Calculated properties

[r2SCAN] Mg₂ZrRh₄Ge (space group P4/mmm, tetragonal): resistivity at 300 K = 15 μΩ cm
[PBEsol] Sc₃S₂ (space group R-3m, rhombohedral), +2.4% axial strain along [0001] at fixed cross-section: resistivity at 300 K = 92 μΩ cm
[PBEsol] LaTi2Si2N (space group I4/mmm): resistivity at 300 K = 91 μΩ cm
[PBEsol] Sc3CoAl3Ge2 (space group P-62m): resistivity at 300 K = 31 μΩ cm
[r2SCAN] NbV₂ (space group Fd-3m, cubic) (remark: doubtful): resistivity at 300 K = 108 μΩ cm
[PBEsol] Nb₄CuGaC₂ (space group P-6m2, hexagonal): resistivity at 300 K = 69 μΩ cm
[r2SCAN] TiNb₂WN₄ (space group P3m1, trigonal) (remark: doubtful): resistivity at 300 K = 77 μΩ cm
[PBEsol] Zr₄CN₃ (space group P2/m, monoclinic): resistivity at 300 K = 20 μΩ cm
[r2SCAN] yttrium nickel borocarbide (space group I4/mmm, tetragonal), (100)-plane biaxial strain: -1.2%: resistivity at 300 K = 31 μΩ cm [expt.: unstrained YNi2B2C (I4/mmm): resistivity 36 μΩ cm (single crystal, 300 K)]
[r2SCAN] silver, (110)-plane biaxial strain: +1.5%: resistivity at 300 K = 2 μΩ cm [expt.: unstrained Ag (cubic, Fm-3m): resistivity 1.59 μΩ cm (293 K)]
[r2SCAN] SrCoSi (space group P4/nmm): resistivity at 300 K = 18 μΩ cm
[PBEsol] Mg₃AgCu₂ (space group P4/mmm, tetragonal): resistivity at 300 K = 4 μΩ cm
[PBEsol] Mg₂TiAl (space group P4/mmm, tetragonal): resistivity at 300 K = 14 μΩ cm
[PBEsol] ZrPdGe₂ (space group P4/nmm, tetragonal), at the lattice parameters of ZrAuGe₂: resistivity at 300 K = 42 μΩ cm
[r2SCAN] Ni₂Si₃ (space group P6₃/mmc, hexagonal): resistivity at 300 K = 10 μΩ cm
[r2SCAN] BaPt₂Zn₂ (space group I4/mmm, tetragonal): resistivity at 300 K = 17 μΩ cm
[PBEsol] V₆CuPd (space group Pm-3, cubic) (remark: doubtful): resistivity at 300 K = 159 μΩ cm
[PBEsol] Li2PdGa (space group F-43m): resistivity at 300 K = 8 μΩ cm
[PBEsol] HfTaMoRu (space group P4mm): resistivity at 300 K = 15 μΩ cm
[r2SCAN] ZrNi₆Si₄ (space group P-6m2, hexagonal): resistivity at 300 K = 45 μΩ cm
[PBEsol] AuGaSn (space group F-43m): resistivity at 300 K = 15 μΩ cm
[r2SCAN] MgTi (space group P-6m2, hexagonal) (remark: doubtful): resistivity at 300 K = 43 μΩ cm
[PBEsol] VSn (space group P213): resistivity at 300 K = 44 μΩ cm
[r2SCAN] IrAl₅ (space group I4/mcm, tetragonal): resistivity at 300 K = 57 μΩ cm